cubic CsO₄Cl
functional: DFT (PBE)
formation energy per atom: -0.62 eV atom⁻¹
observed: CsO4Cl (orthorhombic, Pnma): formation enthalpy = -103.86 kcal/mol (298 K)

alpha-CsCl [Pm-3m], at 4.5 GPa
functional: r2SCAN meta-GGA
calculated minimum vertical band gap: 5.680 eV
observed: CsCl (Pm-3m) at ambient pressure: band gap = 8.3 eV

α-Zr [#194]
functional: DFT (PBE)
resistivity–mean free path product in the basal plane: 15.10 10⁻¹⁶ Ω m²
c-axis resistivity–mean free path product: 9.637 10⁻¹⁶ Ω m²

VZrC₂ [#123], on the lattice of TiVC2
functional: DFT (PBEsol)
mean density of states in a window of roughly ±0.2 eV centred on EF: 0.373 states/eV per atom
mean Fermi velocity ⟨vF⟩: 4.679 10⁵ m/s

CdCsH₃ [#221]
functional: DFT (PBEsol)
bulk modulus K: 40 GPa

elpasolite InNaRb₂F₆, on the lattice of Cs2NaInF6
functional: HSE06@PBE
calculated band gap: 7.50 eV

rock-salt HfB [Fm-3m]
functional: DFT (PBEsol)
mean atomic volume: 13.7 A^3/atom

Al3SbAs2 [I-4m2]
functional: DFT-LDA
isotropic aggregate VS: 3.027 km/s
Debye temperature ΘD from the average sound velocity: 346.7 K

NaGe₂ [#164], on the lattice of SrGe2
functional: DFT-LDA
remark: without LO-TO splitting
maximum zone-center phonon frequency (no LO-TO splitting): 241 cm^-1

Pd₂HfSi₂ [#139]
functional: PET-OMAD-S (machine-learned potential)
remark: doubtful: the cell is unstable against strain in DFT
bulk modulus K: 175 GPa

tetragonal YC₂, at 12 GPa
functional: r2SCAN meta-GGA
mean density of states in a window of roughly ±0.2 eV centred on EF: 0.229 states/eV per atom
mean Fermi velocity ⟨vF⟩: 10.18 10⁵ m/s
orientationally averaged unscreened plasma frequency: 7.401 eV
intraband plasma frequency ωp (E ∥ ab): 6.878 eV
ħω_p,c: 8.348 eV
orientation-averaged ρλ product: 9.910 10⁻¹⁶ Ω m²

AuSb2 [Pa-3]
functional: PET-OMAD-S (machine-learned potential)
bulk modulus K: 82 GPa

Ag, at 15 GPa
functional: SCC-DFTB (tight binding)
mean density of states in a window of roughly ±0.2 eV centred on EF: 0.303 states/eV per atom
mean Fermi velocity ⟨vF⟩: 12.44 10⁵ m/s

AlBN₂ [#115]
functional: DFT (PBEsol)
a: 2.796 Å
cell parameter along the c axis: 4.128 Å
ρ: 3.386 g cm⁻³
mean distance to the closest neighbouring atom: 1.693 Å
minimum distance from Al to its nearest neighbors: 1.843 Å
maximum first-shell Al–neighbour separation r_max: 1.843 Å

D019 AlTi₃
functional: DFT (PBEsol)
formation energy per atom: -0.29 eV atom⁻¹
observed: formation enthalpy = -100 kJ/mol

AlGa₂P₂N [#119]
functional: r2SCAN meta-GGA
mean atomic volume: 17.2 A^3/atom